At the r²SCAN+U level, CuV₂O₆ (copper(II) metavanadate) in P1̄ (remark: without LO-TO splitting) shows a highest phonon wavenumber at q = 0 (without LO–TO splitting) of 972 cm⁻¹. At the r²SCANh level, Rb2ThMo3O12 in C2/c (remark: without LO-TO splitting) shows a highest phonon wavenumber at q = 0 (without LO–TO splitting) of 994 cm⁻¹. At the r²SCAN+U level, CoCrO₄ (cobalt(II) chromate) in Cmcm (remark: without LO-TO splitting) shows a highest phonon wavenumber at q = 0 (without LO–TO splitting) of 983 cm⁻¹. According to r²SCAN+U, wolframite-type manganese(II) molybdate in P2/c (remark: without LO-TO splitting) has a highest phonon wavenumber at q = 0 (without LO–TO splitting) of 831 cm⁻¹. When MnMoO4 (C2/m) is measured, the highest zone-centre phonon is 944 cm⁻¹ (powder, Raman spectroscopy). According to HSE06, KLa₂NbO₆ in C2/m (remark: without LO-TO splitting) has a highest phonon wavenumber at q = 0 (without LO–TO splitting) of 811 cm⁻¹. At the r²SCANh level, CsTlO₂ in P6₃/mmc (remark: without LO-TO splitting) shows a highest phonon wavenumber at q = 0 (without LO–TO splitting) of 428 cm⁻¹. At the r²SCAN+rVV10 level, Tl₂HgSnS₄ in I4̄2m (remark: without LO-TO splitting) shows a highest phonon wavenumber at q = 0 (without LO–TO splitting) of 349 cm⁻¹. At the r²SCANh level, SrGa₂S₄ (strontium gallium sulfide) in Fddd (remark: without LO-TO splitting) shows a highest phonon wavenumber at q = 0 (without LO–TO splitting) of 415 cm⁻¹. According to r²SCAN+U, TiV₃O₉ in C2/m (remark: without LO-TO splitting) has a highest phonon wavenumber at q = 0 (without LO–TO splitting) of 1076 cm⁻¹. At the r2SCAN level, TiSn₂O₄ in P4₂/mbc (remark: without LO-TO splitting) shows a highest phonon wavenumber at q = 0 (without LO–TO splitting) of 653 cm⁻¹. According to r2SCAN, Sr3MgTa2O9 in P-3m1 (remark: without LO-TO splitting) has a highest phonon wavenumber at q = 0 (without LO–TO splitting) of 878 cm⁻¹. At the HSE06 level, Cu₂CdSiSe₃S in Cm (remark: without LO-TO splitting) shows a highest phonon wavenumber at q = 0 (without LO–TO splitting) of 478 cm⁻¹. According to r²SCANh, Au(NO₂)(NO₃)₄ (nitryl tetranitratoaurate) in P2₁/c (remark: without LO-TO splitting) has a highest phonon wavenumber at q = 0 (without LO–TO splitting) of 2473 cm⁻¹. At the r2SCAN level, Cr₂Ta₂O₁₁ in R3̄m (remark: without LO-TO splitting) shows a highest phonon wavenumber at q = 0 (without LO–TO splitting) of 1087 cm⁻¹. According to PBE0, Sr₁₂Al₁₄O₃₃ (S12A7) in P1 (remark: without LO-TO splitting) has a highest phonon wavenumber at q = 0 (without LO–TO splitting) of 910 cm⁻¹. According to r²SCAN0, AlTaO4 in C2/m (remark: without LO-TO splitting) has a highest phonon wavenumber at q = 0 (without LO–TO splitting) of 984 cm⁻¹.